{"compound": "trimanganese silicide", "space_group": "#223", "system": "at a pressure of 2 GPa", "measured": "Mn3Si (Fm-3m) at ambient pressure: band gap = 0 eV (a metal, no gap)", "method": "HSE06 hybrid DFT", "computed band gap [eV]": 0.00}
{"compound": "Ti4ZrSe10", "space_group": "#164", "system": "+2.25% [1-100]/[11-20] shear strain", "method": "DFT-LDA", "computed band gap [eV]": 0.00}
{"compound": "Si2C3", "space_group": "#44", "system": "at a pressure of 3 GPa", "method": "HSE06 hybrid DFT", "computed band gap [eV]": 0.00}
{"compound": "AgInTe2", "space_group": "Pna21", "measured": "AgInTe2 (I-42d): band gap = 0.96 eV", "method": "DFT-LDA", "computed band gap [eV]": 0.17}
{"compound": "LuYTl6", "space_group": "#123", "method": "LDA (VWN)", "computed band gap [eV]": 0.00}
{"compound": "zircon-type scandium phosphate", "system": "uniaxial [100] strain of +2.4%, laterally clamped", "measured": "unstrained ScPO4 (I41/amd): optical gap = 7.5 eV (powder, exciton peak in VUV luminescence excitation spectrum)", "method": "r2SCAN meta-GGA", "computed band gap [eV]": 5.08}
{"compound": "C13H10N4O5", "space_group": "#5", "method": "PBE0", "computed band gap [eV]": 3.60}
{"compound": "zirconia", "space_group": "#137", "system": "+0.75% [001]/[110] shear strain", "measured": "unstrained ZrO2 (tetragonal, P42/nmc): band gap = 5.8 eV", "method": "HSE06 hybrid DFT", "computed band gap [eV]": 5.74}
{"compound": "Zr4S2Se5Te", "space_group": "#156", "method": "MS-B86bl", "computed band gap [eV]": 0.00}
{"compound": "Ba2CdAs2", "space_group": "#72", "system": "+3% [001]/[010] shear strain", "method": "HSE06 hybrid DFT", "computed band gap [eV]": 1.30}
{"compound": "Fe5Cu2Ni", "space_group": "#166", "method": "DFT (PBEsol)", "computed band gap [eV]": 0.00}
{"compound": "Nb3HfO8", "space_group": "#47", "system": "lattice parameters set to Nb3VO8 values", "method": "rSCAN", "computed band gap [eV]": 0.00}
{"compound": "NbW3Mo", "space_group": "#42", "system": "at a pressure of 2 GPa", "method": "MS-PBEl", "computed band gap [eV]": 0.00}
{"compound": "In3GaAl2Sb6", "space_group": "#21", "method": "evGW@r2SCAN", "computed band gap [eV]": 1.01}
{"compound": "ZrCo2Ga", "space_group": "#225", "system": "lattice parameters set to ZrPd2Ga values", "method": "PBEsol+DMFT", "computed band gap [eV]": 0.00}
{"compound": "Mo3Co2NiSi3", "space_group": "#156", "method": "DFT-LDA", "computed band gap [eV]": 0.00}
{"compound": "Ba2Ni2Pd2Sb3", "space_group": "#119", "system": "lattice parameters set to Ba2Pt2Pd2Sb3 values", "method": "HSE06 hybrid DFT", "computed band gap [eV]": 0.00}
{"compound": "C13H10N4S5", "space_group": "#5", "system": "at a pressure of 0.5 GPa", "method": "Hartree-Fock", "computed band gap [eV]": 5.77}
{"compound": "tungsten diphosphide", "space_group": "#36", "system": "+2.4% [100]/[001] shear strain", "measured": "unstrained WP2 (Cmc21): band gap = 0 eV (a metal, no gap)", "method": "HSE06 hybrid DFT", "computed band gap [eV]": 0.00}
{"compound": "C5H3I2N", "space_group": "#42", "system": "at a pressure of 2 GPa", "method": "PBEsol0", "computed band gap [eV]": 4.44}
{"compound": "BaLuP2O8", "space_group": "P-3m1", "system": "-2% biaxial strain in the (0001) plane", "method": "BEEF-vdW", "computed band gap [eV]": 0.00}
{"compound": "rock-salt strontium oxide", "system": "(110) biaxial strain, ε = +3%", "measured": "unstrained SrO (Fm-3m): band gap = 6.0 eV", "method": "DD-r2SCANH", "computed band gap [eV]": 5.77}
{"compound": "CaSrTi2O6", "space_group": "#121", "system": "at a pressure of 4 GPa", "method": "DD-r2SCANH", "computed band gap [eV]": 3.99}
{"compound": "Sc2Ag2Cu2CdIn", "space_group": "#115", "method": "r2SCAN meta-GGA", "computed band gap [eV]": 0.00}